formula & space group & case & functional & remark & result & measured \\
\hline
LiLa2FeO6 & R-3 & Ga substituting for Fe, 1 in 4 & HSE06 & not the ground state & calculated widest band gap in the vicinity of the Fermi level 1.711 eV; calculated highest occupied to lowest unoccupied eigenvalue gap 0.000 eV; net μ$_{spin}$ per cell 7 μB; maximum site-projected spin moment 2.744 μB & - \\
Cd4SSeTe2 & P-4m2, tetragonal & neutral hydrogen in an interstitial position (H_i), 32-atom cell, chemical potentials of the pure elements & r2SCAN & - & E$_{f}$ 1.6 eV & - \\
trigonal Sc$_{2}$GeSb$_{2}$Te$_{7}$ & P$\bar{3}$m1 & selenium substituting for tellurium (next to 3 Sc), 1 in 21 & HSE06 & doubtful: it includes the strain energy of another functional's geometry & substitution energy E$_{sub}$ -0.7 eV & - \\
trigonal Au$_{2}$In$_{6}$Sn & P$\bar{3}$m1 & - & SevenNet-0 (machine-learned potential) & - & B$_{0}$ 40 GPa & - \\
tetragonal InAl$_{4}$P$_{5}$(100) surface & I$\bar{4}$ & 17.5 Å film & HSE06 & - & electron affinity (EA) 4.1 eV & - \\
monoclinic LaTaO$_{4}$ & P2/c & - & MS1 & - & cell volume per atom 14 A^3/atom & LaTaO4 (Cmc21): volume 13.63 Å³/atom (diffraction) \\
orthorhombic Pt$_{2}$Cu$_{5}$Zn & Pbam & - & vdW-DF2 & - & average DOS within approximately ±0.4 eV of the Fermi level 0.224 states/eV per atom & - \\
C54-TiSi$_{2}$ & - & gadolinium substituting for titanium, 1 in 12 & r2SCAN & - & substitution energy E$_{sub}$ 2.6 eV & - \\
orthorhombic Pt$_{8}$Au & Immm & - & EAM (force field) & - & B$_{0}$ 265 GPa & - \\
tetragonal Pt$_{4}$Ni$_{3}$Pd$_{3}$Cu$_{2}$ & I4/mmm & - & r2SCAN & doubtful & cell volume per atom 14 A^3/atom & - \\
WMoCrC3 & P-6 & Ni substituting for Cr, 1 in 6 & r2SCAN+rVV10 & - & substitution energy E$_{sub}$ 2.6 eV & - \\
rhombohedral AgTaCl$_{6}$ & R$\bar{3}$ & gold substituting for silver, 1 in 4 & MACE-MPA-0 (machine-learned potential) & - & substitution energy E$_{sub}$ 1.3 eV & - \\
monoclinic Nb$_{2}$AsP & C2 & bismuth substituting for phosphorus (site 2 of 2), 1 in 9 & r2SCAN & - & lattice parameter a 4.854 angstrom; b 11.65 angstrom; lattice parameter c 7.677 angstrom; average distance from the impurity site to the 6 nearest atoms 2.742 angstrom; relative change in volume per atom 2.195 % & - \\
tetragonal Ti$_{5}$Se$_{4}$ & I4/m & cadmium substituting for titanium (7-fold site), 1 in 15 & r2SCAN-L & - & average DOS within approximately ±0.4 eV of the Fermi level 0.770 states/eV per atom & - \\
monoclinic BaSbGaS$_{4}$ & P2$_{1}$/m & - & B3PW91 & - & calculated widest band gap in the vicinity of the Fermi level 3.281 eV; calculated highest occupied to lowest unoccupied eigenvalue gap 3.281 eV & - \\
LiTlZnSe2 & C2/m & (110) surface, 11.6 Å film & SG4 & - & electron affinity (EA) 3.3 eV & - \\
rhombohedral Ni$_{6}$Zn$_{8}$Ga(0001) surface & R$\bar{3}$ & 9.7 Å film & SOGGA & doubtful: it includes the strain energy of another functional's geometry & specific surface energy 1.5 J m⁻² & - \\
CdSiP$_{2}$ chalcopyrite & - & - & HSEsol & - & calculated widest band gap in the vicinity of the Fermi level 1.895 eV; calculated highest occupied to lowest unoccupied eigenvalue gap 1.895 eV & band gap 2.2 eV \\
V8N & P42/mnm & - & PBEsol+DMFT & - & largest persistent d-electron local moment in the paramagnet 0.237 μB; largest instantaneous d-electron local moment 1.910 μB; quasiparticle mass renormalization 1.346 & - \\
Ga3BNAs3 & P1 & neutral Ga-on-As antisite (next to 4 Ga), 32-atom cell, from the pure elements & HSE06 & doubtful: it includes the strain energy of another functional's geometry & E$_{f}$ 2.0 eV & - \\
Ta2NbGa2 & P4/mbm & W substituting for Ta, 1 in 12 & r2SCAN & - & average DOS within approximately ±0.4 eV of the Fermi level 0.332 states/eV per atom & - \\
Ag4InSnSb2 & Pmm2 & - & PBEsol & - & average DOS within approximately ±0.4 eV of the Fermi level 0.385 states/eV per atom & - \\
orthorhombic GaAl$_{3}$BAs$_{5}$(100) surface & Imm2 & 7.7 Å film & r2SCAN & - & ionization energy 5.2 eV & - \\
monoclinic AlNbO$_{4}$(010) surface & C2/c & 15.1 Å film & HSE06 & - & calculated VBM–CBM gap 4.3 eV & - \\